At the hybrid DFT (HSE06) level, orthorhombic gallium antimonide (GaSb) (space group Cmc21, orthorhombic) shows a volume of 28.9 Å^3/atom. According to DFT (PBEsol), hexagonal tantalum nitride (TaN) (space group P63/mmc, hexagonal) has a volume of 10.4 Å^3/atom. As measured, TaN (P63/mmc) has a volume of 9.89 Å³/atom (diffraction). According to DFT (r2SCAN), monoclinic ordered Ga0.4Al0.6As (space group Cm, monoclinic) has a volume of 22.8 Å^3/atom. According to r2SCAN+rVV10, orthorhombic SnNaI3 (space group Cmc21, orthorhombic) has a volume of 38.8 Å^3/atom. According to r2SCAN+SOC, ZrCu2Ga (space group P63/mmc) has a volume of 15.1 Å^3/atom. At the PET-OMat-S (machine-learned potential) level, tetragonal ZrZnN2 (space group I-42d, tetragonal) shows a volume of 14.0 Å^3/atom. At the hybrid DFT (HSE06) level, rhombohedral GaAcF6 (space group R-3m, rhombohedral) shows a volume of 12.9 Å^3/atom. According to DFT (r2SCAN), cubic NiHg (space group Pm-3m, cubic) has a volume of 15.0 Å^3/atom. As measured, NiHg (P4/mmm) has a volume of 13.99 Å³/atom (diffraction). At the HSE06+D3(BJ) level, monoclinic Pt4Te3SSe4 (space group Cm, monoclinic) shows a volume of 20.5 Å^3/atom. According to PET-MAD-S 1.6 (machine-learned potential), cubic InYF6 (space group Fm-3m, cubic) has a volume of 19.1 Å^3/atom. At the DFT (r2SCAN) level, rhombohedral AgCuScNaCl6 (space group R3, rhombohedral) shows a volume of 23.2 Å^3/atom. At the r2SCAN+rVV10 level, rhombohedral CoKS2 (space group R3m, rhombohedral) shows a volume of 18.1 Å^3/atom. At the PET-OMAD-S (machine-learned potential) level, Zn2AsN3 (space group Cmc21) shows a volume of 11.6 Å^3/atom. At the LDA+U level, cubic AlZnMgY (space group F-43m, cubic) (at 1.5 GPa) shows a volume of 18.8 Å^3/atom. At the optPBE-vdW level, trigonal Sn2Ca (space group P-3m1, trigonal) (+1.5% uniaxial strain parallel to [11-20]) shows a volume of 31.1 Å^3/atom. At the HSE06+D3 level, orthorhombic Cl3F (space group Cmc21, orthorhombic) shows a volume of 28.6 Å^3/atom. According to hybrid DFT (HSE06), orthorhombic Sn2InPtBa (space group Imm2, orthorhombic) (-1.6% isotropic strain within the (001) plane) has a volume of 26.5 Å^3/atom. At the hybrid DFT (HSE06) level, Ag6TeSe6 (space group R-3m) shows a volume of 24.2 Å^3/atom. At the revPBE0 level, tetragonal In2AuAgS4 (space group I-4, tetragonal) shows a volume of 24.9 Å^3/atom. According to SevenNet-l3i5 (machine-learned potential), orthorhombic CoFe3B2 (space group Fmm2, orthorhombic) has a volume of 9.0 Å^3/atom. At the DFT (PBEsol) level, BeZn3S4 (space group R3m) (+0.8% uniaxial strain along [1-100]) shows a volume of 18.0 Å^3/atom. At the DFT (r2SCAN) level, monoclinic Mg6SSe2Te3 (space group Pm, monoclinic) shows a volume of 29.1 Å^3/atom. According to DFT (r2SCAN), hexagonal Al3Ga2CuY3 (space group P-62m, hexagonal) has a volume of 19.8 Å^3/atom. According to rSCAN, hexagonal NaRbCsP (space group P63mc, hexagonal) has a volume of 36.7 Å^3/atom.